Within Stillinger-Weber (force field), HgCd2S2Se (Imm2, orthorhombic) is found to have a lowest zone-centre optic mode frequency (negative when imaginary) of 74.49 cm-1.

NbCsF6 (R-3, rhombohedral) was studied in GGA-PBEsol, where its lowest zone-centre optic mode frequency (negative when imaginary) equals 37.28 cm-1, its direction-averaged optical dielectric constant equals 2.229, its directionally averaged long-wavelength refractive index equals 1.493 and its ne − no equals 0.022.

Within PET-OMat-S (machine-learned potential), NbTaAs2 (Imm2, orthorhombic) (-0.5% isotropic strain within the (001) plane) is found to have a lowest zone-centre optic mode frequency (negative when imaginary) of 131.3 cm-1.

MoSnS4 (P-6m2, hexagonal) was studied in MACE-MPA-0+D3(BJ) (machine-learned potential), where its lowest zone-centre optic mode frequency (negative when imaginary) equals 27.18 cm-1.

Nb2CN (P-3m1, trigonal) (+1% isotropic strain within the (0001) plane) was studied in GGA-PBEsol, where its lowest zone-centre optic mode frequency (negative when imaginary) equals 168.7 cm-1.

Within GGA-PBEsol, Pt2ThSi2 (I4/mmm, tetragonal) (-1.2% isotropic strain within the (100) plane) is found to have a lowest zone-centre optic mode frequency (negative when imaginary) of 50.88 cm-1.

Within GGA-PBE, ZnMg3O4 (Imm2, orthorhombic) (+2% [100] uniaxial strain) is found to have a lowest zone-centre optic mode frequency (negative when imaginary) of 170.8 cm-1, a direction-averaged optical dielectric constant of 3.356 and a directionally averaged long-wavelength refractive index of 1.832.

Al3GaAs3Sb (Pmm2, orthorhombic) was studied in GGA-PBEsol, where its lowest zone-centre optic mode frequency (negative when imaginary) equals 58.14 cm-1.

As measured, GeO2 (P42/mnm) has an electronic permittivity of 4.4 (along c). As measured, GeO2 (amorphous) has a refractive index of 1.61 (at 587.1 nm). Within GGA-PBEsol, GeO2 (Fddd, orthorhombic) is found to have a lowest zone-centre optic mode frequency (negative when imaginary) of -121.6 cm-1, a direction-averaged optical dielectric constant of 2.750 and a directionally averaged long-wavelength refractive index of 1.658.

Within DFT-LDA, CuNaS (P4/nmm, tetragonal) (+1% isotropic strain within the (001) plane) is found to have a lowest zone-centre optic mode frequency (negative when imaginary) of 81.23 cm-1.

ZnMg (P-6m2, hexagonal) was studied in PET-MAD-S 1.6 (machine-learned potential), where its lowest zone-centre optic mode frequency (negative when imaginary) equals 140.8 cm-1.

GeSnO3 (Amm2, orthorhombic) was studied in optB88-vdW, where its lowest zone-centre optic mode frequency (negative when imaginary) equals -207.3 cm-1.